Computed values

NiAs-type PdTe, pressure: 3 GPa | DFT (PBE) | average volume per atom 21.4 A^3/atom; vs measured: PdTe (P63/mmc) at ambient pressure: volume 21.17 Å³/atom (diffraction)
rhombohedral ordered W0.6Mo0.4 (R-3m, No. 166) | DFT (r2SCAN) | average volume per atom 15.8 A^3/atom